Calculated properties

1. monoclinic ordered Cd1.5Zn0.5CuO3 (space group C2, monoclinic): HSE06 largest on-site spin moment 0.768 μ_B
2. tetragonal MoYSi (space group P4/nmm, tetragonal): PBEsol largest on-site spin moment 0.018 μ_B
3. PbMn2I6 (space group C2/m): optB88-vdW largest on-site spin moment 4.489 μ_B
4. CoPd5 (space group P-62m): r2SCAN largest on-site spin moment 2.423 μ_B
5. cubic InRuBa2O6 (space group Fm-3m, cubic), (111) plane strained biaxially by +1%: r2SCAN (remark: not the ground state) largest on-site spin moment 1.766 μ_B, strain energy Es 2.480 meV per atom, ⟨σ∥⟩ (tension positive) 2.833 GPa
6. cubic CoNbSi (space group F-43m, cubic), same cell size and shape as VCoSi: PBEsol largest on-site spin moment 0.000 μ_B
7. trigonal CrNaCsCl6 (space group P312, trigonal): HSE06 largest on-site spin moment 2.764 μ_B
8. InMnGaF6 (space group P312), +1.5% biaxial strain in the (0001) plane: HSE06 largest on-site spin moment 4.493 μ_B, strain energy Es 2.253 meV per atom, ⟨σ∥⟩ (tension positive) 1.400 GPa
9. CsOsF6 (space group R-3m), +2.4% shear strain between [1-100] and [11-20]: PBEsol+SOC largest on-site spin moment 2.024 μ_B, maximum on-site orbital magnetic moment (absolute value) 0.146 μ_B
10. monoclinic GaMoO3 (space group P21/m, monoclinic): HSE06 (remark: not the ground state) largest on-site spin moment 1.986 μ_B
11. cubic VHfF6 (space group Fm-3m, cubic): HSE06 largest on-site spin moment 2.455 μ_B
12. trigonal TiCrSi3C5 (space group P3m1, trigonal), (0001) plane strained biaxially by -0.5%: PBEsol largest on-site spin moment 1.671 μ_B, strain energy Es 0.764 meV per atom, ⟨σ∥⟩ (tension positive) -2.241 GPa
13. ilmenite NiTiO3 (space group R-3), -1.5% uniaxial strain along [0001], other dimensions held: PBEsol+U (remark: not the ground state) largest on-site spin moment 1.784 μ_B; vs observed: unstrained NiTiO3 (ilmenite, R-3): ordered moment = 2.25 μB (for Ni)
14. cubic AlFe2Mn (space group Fm-3m, cubic): MS-B86bl (remark: not the ground state) largest on-site spin moment 2.269 μ_B
15. CeAgGe (space group P63mc): GAM (remark: doubtful: it relaxed to a cell whose proportions differ from the given one's by over 8%) largest on-site spin moment 1.166 μ_B; vs observed: ordered moment = 1.6 μB (for Ce, neutron powder diffraction)
16. monoclinic Pb2VCl6 (space group C2/m, monoclinic): HSE06 largest on-site spin moment 2.670 μ_B
17. monoclinic NiCu2SiO4 (space group P2/m, monoclinic), ε_[001] = -1.6%, uniaxial: PBE0 largest on-site spin moment 1.710 μ_B, strain energy Es 2.229 meV per atom, applied uniaxial stress (σ > 0 for tension) -4.314 GPa
18. CsAuMnTe2 (space group Cmme): r2SCAN (remark: not the ground state) largest on-site spin moment 4.545 μ_B
19. cubic CuCsFr2F6 (space group Fm-3m, cubic): PBEsol+SOC largest on-site spin moment 1.067 μ_B, maximum on-site orbital magnetic moment (absolute value) 0.097 μ_B
20. monoclinic NiCuGe3O8 (space group Cm, monoclinic), (100) plane strained biaxially by -0.75%: r²SCAN+rVV10 largest on-site spin moment 1.673 μ_B, strain energy Es 1.616 meV per atom, ⟨σ∥⟩ (tension positive) -3.412 GPa
21. cubic RuScSr2O6 (space group Fm-3m, cubic): rSCAN (remark: not the ground state) largest on-site spin moment 2.055 μ_B; vs observed: RuScSr2O6 (P21/c): ordered moment = 1.97 μB (for Ru, 3 K, neutron powder diffraction)
22. MnCr2Se4 (space group P-1), -2% biaxial strain in the (001) plane: SCAN+rVV10 largest on-site spin moment 4.183 μ_B
23. rhombohedral CrAuS2 (space group R-3m, rhombohedral): r²SCAN+rVV10 largest on-site spin moment 2.878 μ_B
24. GdPdSb (space group F-43m): PBEsol largest on-site spin moment 6.942 μ_B